compound	space group	system	functional	result	experimental value
L12 CrPt3	-	-	r2SCAN	unit-cell edge length a 3.896 Å; volumetric mass density 17.90 g cm⁻³; mean nearest-neighbour distance 2.755 Å; mean separation ⟨d⟩ between platinum and its 12 closest neighbors 2.755 Å	a = 3.874 Å (quoted Cr-Cr distance along the cube edge)
KAuI2 (potassium diiodoaurate)	P63/mmc	-	r2SCAN	unit-cell edge length a 5.545 Å; c-axis lattice parameter 16.48 Å; volumetric mass density 3.708 g cm⁻³; mean nearest-neighbour distance 2.808 Å	-
BaAg3Ga	I4mm	-	PBEsol	unit-cell edge length a 4.791 Å; c-axis lattice parameter 10.09 Å; volumetric mass density 7.613 g cm⁻³; mean nearest-neighbour distance 2.764 Å	-
VCr3B2	Fmm2	-	r2SCAN	unit-cell edge length a 4.292 Å; lattice constant b 7.320 Å; c-axis lattice parameter 7.275 Å; volumetric mass density 6.641 g cm⁻³; mean nearest-neighbour distance 2.180 Å; minimum first-shell distance around B 2.146 Å	-
Ti2Nb2CN3	Imm2	-	r2SCAN	unit-cell edge length a 4.342 Å; lattice constant b 4.354 Å; c-axis lattice parameter 8.706 Å; volumetric mass density 6.772 g cm⁻³; mean nearest-neighbour distance 2.130 Å	-
InGa2P3	I-4m2	-	r2SCAN	unit-cell edge length a 3.951 Å; c-axis lattice parameter 16.89 Å; volumetric mass density 4.373 g cm⁻³; mean nearest-neighbour distance 2.401 Å; minimum first-shell distance around Ga 2.376 Å; longest Ga–neighbour distance in the first coordination sphere 2.384 Å	-
ordered PbSbO2Br0.5Cl0.5	Amm2	uniaxial strain ε = +0.8% along [001]	r2SCAN	unit-cell edge length a 5.474 Å; lattice constant b 5.657 Å; c-axis lattice parameter 12.72 Å; volumetric mass density 7.060 g cm⁻³; mean nearest-neighbour distance 2.408 Å; minimum first-shell distance around Cl 3.171 Å	-
Ca2N2S	C2/c	-	r2SCAN	unit-cell edge length a 13.71 Å; lattice constant b 3.924 Å; c-axis lattice parameter 6.732 Å; volumetric mass density 2.676 g cm⁻³; mean nearest-neighbour distance 1.992 Å; angle between the a and c axes of the conventional cell 106.0 degrees	-